{"compound": "elpasolite Cs₂LiLaCl₆", "system": "+0.75% shear strain between [001] and [110]", "method": "DFT (r2SCAN)", "theoretical band gap [eV]": 5.2}
{"compound": "wurtzite AlN", "space_group": "P63mc", "system": "-0.5% uniaxial strain along [1-100]", "method": "GW (G0W0@PBE)", "theoretical band gap [eV]": 5.7, "observed": "unstrained AlN (adamantine, P63mc): band gap = 6.2 eV (300 K)"}
{"compound": "PbZrO₃", "space_group": "No. 221", "system": "on the lattice of PbTiO3", "method": "DFT (r2SCAN)", "theoretical band gap [eV]": 2.9}
{"compound": "hcp Tm", "space_group": "P63/mmc", "system": "+3% biaxial strain in the (0001) plane, other dimensions held", "method": "DFT (LDA)", "theoretical band gap [eV]": 0.0, "observed": "unstrained Tm (P63/mmc): band gap = 0 eV (a metal, no gap)"}
{"compound": "LiHgPO₄", "space_group": "No. 62", "method": "PBE0@PBE", "theoretical band gap [eV]": 4.1}
{"compound": "kesterite-type Cu₂ZnSnS₄", "system": "-2.4% biaxial strain in the (001) plane, other dimensions held", "method": "DFT (PBEsol)", "theoretical band gap [eV]": 0.3}
{"compound": "luzonite-type In3GaAs4", "space_group": "P-43m", "system": "+3% biaxial strain in the (001) plane", "method": "hybrid DFT (HSE06)", "remark": "doubtful: the step to a band edge, which was taken from another method's bands, may not hold here", "theoretical band gap [eV]": 0.0, "observed": "unstrained In3GaAs4 (alloy, F-43m): band gap = 0.57 eV (13 K, photoluminescence)"}
{"compound": "YAlO₃", "space_group": "No. 167", "method": "PBE0@PBE", "theoretical band gap [eV]": 7.8}
{"compound": "HfSi3C4", "space_group": "P3m1", "method": "HSE03", "theoretical band gap [eV]": 1.7}
{"compound": "AgCrHfS₄", "space_group": "No. 10", "system": "+1.6% uniaxial strain along [100], other dimensions held", "method": "HSE03", "theoretical band gap [eV]": 1.1}
{"compound": "zincblende BN", "system": "at 4.5 GPa", "method": "GW (G0W0@PBE)", "theoretical band gap [eV]": 6.1, "observed": "BN (cubic, F-43m) at ambient pressure: band gap = 6.4 eV"}
{"compound": "TiNbSi₄", "space_group": "No. 22", "system": "+1.6% uniaxial strain along [100], other dimensions held", "method": "DFT (r2SCAN)", "theoretical band gap [eV]": 0.0}
{"compound": "La3Ti2AlO9", "space_group": "P4/mmm", "system": "+2% biaxial strain in the (100) plane, other dimensions held", "method": "DFT (PBEsol)", "theoretical band gap [eV]": 0.0}
{"compound": "Ge5C3", "space_group": "P3m1", "method": "GFN1-xTB (tight binding)", "theoretical band gap [eV]": 0.0}
{"compound": "WHfS₃Te", "space_group": "No. 156", "system": "at 1.5 GPa", "method": "DFT (LDA)", "theoretical band gap [eV]": 0.0}
{"compound": "rutile TiO₂", "space_group": "No. 136", "method": "GW (G0W0@PBE)", "theoretical band gap [eV]": 3.2, "observed": "band gap = 3.0 eV (rutile, direct)"}
{"compound": "AgInCuSn", "space_group": "No. 6", "system": "at 2 GPa", "method": "DFT (PBEsol)", "theoretical band gap [eV]": 0.0}
{"compound": "ordered Ba₀.₅Ca₀.₅TiO₃", "space_group": "No. 99", "system": "+1.5% biaxial strain in the (001) plane", "method": "DFT (PBE)", "theoretical band gap [eV]": 1.7}
{"compound": "TaNbW2O8", "space_group": "Pm", "method": "WC", "theoretical band gap [eV]": 0.0}
{"compound": "AlPO₄", "space_group": "No. 4", "system": "-1.5% biaxial strain in the (010) plane", "method": "HSE06@PBE", "theoretical band gap [eV]": 7.3, "observed": "unstrained AlPO4 (phase not stated): optical gap = 8.1 eV"}
{"compound": "CuScO2", "space_group": "R3m", "system": "at 1.5 GPa", "method": "DFT (PBEsol)", "theoretical band gap [eV]": 0.0, "observed": "CuScO2 (phase not stated) at ambient pressure: optical gap = 3.3 eV"}
{"compound": "Ag2H2OSe", "space_group": "Pm", "system": "+4.5% shear strain between [010] and [100]", "method": "HSE06+D3(BJ)", "remark": "doubtful: the step to a band edge, which was taken from another method's bands, may not hold here", "theoretical band gap [eV]": 0.6}
{"compound": "HfTiO4", "space_group": "P-4m2", "method": "hybrid DFT (HSE06)", "theoretical band gap [eV]": 3.9, "observed": "HfTiO4 (orthorhombic, Pbcn): optical gap = 3.42 eV (film, as deposited, indirect allowed transition, XPS Hf:Ti 0.48:0.52, optical absorption)"}
{"compound": "Cu7In3", "space_group": "C2", "system": "+2% uniaxial strain along [010]", "method": "PW91", "theoretical band gap [eV]": 0.0}
{"compound": "MnAgGe", "space_group": "I4/mmm", "method": "DFT (PBEsol)", "theoretical band gap [eV]": 0.0}
{"compound": "rhombohedral perovskite LaAlO₃", "method": "HSE06@PBE", "theoretical band gap [eV]": 6.0, "observed": "band gap = 5.6 eV (perovskite)"}
{"compound": "ordered InGa₀.₅Al₀.₅O₃", "space_group": "No. 146", "system": "+1.6% biaxial strain in the (0001) plane", "method": "PBE0@PBE", "theoretical band gap [eV]": 3.9}
{"compound": "ordered W₀.₂₅Mo₀.₇₅S₂", "space_group": "No. 44", "system": "-0.5% biaxial strain in the (010) plane", "method": "PBE+D3(BJ)", "theoretical band gap [eV]": 0.8}
{"compound": "cubic perovskite AgTaO₃", "system": "on the lattice of KTaO3", "method": "GW (G0W0@LDA)", "theoretical band gap [eV]": 2.9}
{"compound": "PbSiCSn", "space_group": "No. 156", "method": "DFT (LDA)", "theoretical band gap [eV]": 0.0}
{"compound": "MgH2", "space_group": "Pnma", "method": "HSE06@PBE", "theoretical band gap [eV]": 2.9}
{"compound": "ordered Mg₀.₇₅Zn₀.₂₅O", "space_group": "No. 221", "system": "+0.75% shear strain between [001] and [110]", "method": "DFT (r2SCAN)", "theoretical band gap [eV]": 3.0}